1. ZrS2 [P-3m1], -0.5% biaxial strain in the (0001) plane: B3LYP theoretical band gap 1.76 eV; vs lab value: ZrS2 (P-3m1): band gap 1.68 eV (n-type)
2. RhRu [P2/m, monoclinic], +2.25% biaxial strain in (010), no Poisson relaxation: PBE mean distance to the nearest neighbour 2.673 Å, shortest distance from Rh to its first shell of neighbours 2.693 Å, longest distance from Rh to its first shell of neighbours 2.834 Å
3. MgSiO3 [R3c], -2.4% uniaxial strain along [1-100], other dimensions held: MACE-MPA-0 (machine-learned potential) lowest optical phonon at the zone centre (negative if imaginary) 269.3 cm⁻¹
4. Al5Nb [P6322, hexagonal]: PBEsol (remark: doubtful: it includes the strain energy of another functional's geometry) energy of formation -0.21 eV/atom
5. anatase TiO2 [I41/amd], started as anatase: PBEsol0 theoretical smallest direct gap 4.677 eV; vs lab value: smallest direct gap 3.98 eV (anatase, experiment quoted from earlier work)
6. α-LiAlO2 [R-3m]: PBE volume 8.3 Å³/atom; vs lab value: LiAlO2 (P41212): volume 10.52 Å³/atom (diffraction)
7. GdAu4C4 [P42/nnm]: PBE+U lattice constant a 8.933 Å, lattice constant c 4.357 Å
8. ordered In0.5Ga0.5P0.5As0.5 [R3m, rhombohedral], biaxially strained by +1.5% in the (0001) plane: PBE0@PBE (remark: doubtful: a single step from semilocal orbitals may not be sound here) theoretical smallest direct gap 0.744 eV
9. Ag4Cl5Na [C2/m, monoclinic], cell parameters taken from NaAg4Br5: PBE theoretical band gap 1.44 eV
10. wurtzite InN: PBEsol volume 15.5 Å³/atom; vs lab value: volume 15.39 Å³/atom (diffraction)
11. rutile O2Sn: CHGNet 0.3.0 (machine-learned potential) bulk modulus 148 GPa; vs lab value: bulk modulus 212.31 GPa (rutile, 298 K, adiabatic, Hill average from single-crystal constants, ultrasonic pulse)
12. Cd3ZnSe4 [P3m1]: GLLB-SC theoretical smallest direct gap 1.364 eV
13. MgNa6O4 [P63mc, hexagonal]: PBE volume 13.7 Å³/atom
14. In3AsSb2 [Imm2], -1.5% uniaxial strain along [100]: PBEsol theoretical band gap 0.00 eV
15. Ge3Pb5O8 [Imm2]: vdW-DF-C09 hole mass (harmonic mean over directions) 3.354 m_e
16. As4MnNa6 [P63mc, hexagonal]: PBE theoretical gap between filled and empty bands at the mesh's k-points, which can be wider than the band gap (0 if under 0.1 eV) 0.00 eV
17. Zn8S4Se3Te [P3m1]: MACE-MPA-0 (machine-learned potential) bulk modulus 59 GPa
18. Fe2Co2Ni [I4mm]: LDA energy of formation 0.00 eV/atom
19. GePdPt3Si3 [Pm, monoclinic], biaxially strained by -1.5% in the (100) plane: r2SCAN longest distance from Si to its first shell of neighbours 2.913 Å, strain normal to the (100) plane 1.624 %
20. demicheleite-(Br) (BiBrS), +2.25% [010] uniaxial strain: PBE+D3 theoretical band gap 1.79 eV; vs lab value: unstrained BiBrS (Pnma): band gap 1.95 eV (experimental value quoted from Springer Materials)
21. Hf2S6Zr, nanosheet, both in-plane lattice constants changed by +1%: PBEsol theoretical band gap 1.18 eV
22. ordered NaTa0.5Nb0.5O3 [Pm, monoclinic]: PBE0@PBE theoretical band gap 4.63 eV
23. AsNb2O10Ta [Pm, monoclinic], -3% [010] uniaxial strain: LDA (remark: doubtful: the gap is so narrow that the bands may be crossed or inverted) theoretical band gap 0.12 eV
24. ordered InAl0.5Ga0.5O3 [R3, rhombohedral]: PET-OMAD-S+D3(BJ) (machine-learned potential) volume 10.7 Å³/atom